Simulation summary

| Formula | Space group | Case | Functional | Remark | Result | observed |
|---|---|---|---|---|---|---|
| NiCu(112̄0) surface | P6̄m2, No. 187 | d_slab = 6.2 Å | DFT-PBEsol | - | surface energy 2.36 J/m2 | - |
| In₆Al(100) surface | C2/m, No. 12 | d_slab = 11.7 Å | r2SCAN+D3(BJ)-ATM | doubtful | density of states within about 0.2 eV of the Fermi energy 0.452 states/eV per atom | - |
| HfTiO₄ | P4̄2₁m, No. 113 | neutral interstitial hydrogen atom, calculated in a cell of 24 atoms | DFT-PBE | - | theoretical electronic gap between occupied and empty levels 0.000 eV | - |
| GeSiO₄(100) surface | Cmmm, No. 65 | d_slab = 6.1 Å | WC | - | ionisation energy 8.13 eV | - |
| L12 TiZn3 | Pm-3m | (111) surface, 8.9 Å film | RPBE | - | density of states within about 0.2 eV of the Fermi energy 0.835 states/eV per atom | - |
| Mg₃ZnO₄ | Pm3̄m, No. 221 | copper replacing magnesium, substitution level 1/12 | r2SCAN+D3(BJ) | - | theoretical maximum gap around the Fermi energy 1.730 eV; theoretical electronic gap between occupied and empty levels 0.821 eV | - |
| cubic NaTaO₃ | Pm3̄m, No. 221 | - | SevenNet-l3i5 (machine-learned potential) | - | V/N 12.6 A^3/atom | volume = 12.15 Å³/atom (diffraction) |
| Cd₅SSe₄ | Cm, No. 8 | indium replacing cadmium (site 2 of 5), substitution level 1/15 | DFT-PBEsol | doubtful: the moment doesn't fit the electron count, so bands are partly filled on this k-mesh | total magnetization of the cell 0.549 Bohr magnetons; largest atomic spin magnetic moment 0.066 Bohr magnetons | - |
| alpha-GeSe | Pnma | sheet, 1 layer | rev-vdW-DF2 | - | average nearest-neighbour interatomic distance 2.539 Å; z_max − z_min of the atomic positions 2.604 Å; lattice parameter a 3.958 Å; unit cell dimension b 4.231 Å | - |
| WRuO₄ | Cmmm, No. 65 | nitrogen replacing oxygen (next to 2 Ru and 1 W), 1-in-16 doping, with -2% equibiaxial strain parallel to (010), a {110} plane of the underlying tetragonal lattice | DFT-PBEsol | - | density of states within about 0.4 eV of the Fermi energy 0.454 states/eV per atom | - |
| SnSb₂Te₄ | R3̄m, No. 166 | freestanding sheet, 1L nanosheet | optB88-vdW | - | ΔE_f -0.12 eV per atom | - |
| SnGe9 | Cm | neutral Ge vacancy (site 8 of 9), 30-atom cell | DFT-r2SCAN | - | density of states within about 0.4 eV of the Fermi energy 0.190 states/eV per atom | - |
| PtAu | P-6m2 | Hg substituting for Au, 1 in 18 | DFT-r2SCAN | - | density of states within about 0.4 eV of the Fermi energy 0.490 states/eV per atom | - |
| YCl | - | sulfur replacing chlorine in a sheet, 12.5% S substitution | DFT-PBEsol | doubtful | work function φ 4.29 eV | - |
| Mo₂AsP(100) surface | Pmn2₁, No. 31 | d_slab = 4.9 Å | WC | - | density of states within about 0.2 eV of the Fermi energy 0.571 states/eV per atom | - |
| fluorite CaF₂ | - | sulfur replacing fluorine, substitution level 1/16 | DFT-r2SCAN | - | lattice parameter a 5.573 Å; ⟨d⟩ from the doped site to its 4 NNs 2.581 Å; change in cell volume per atom 6.863 % | - |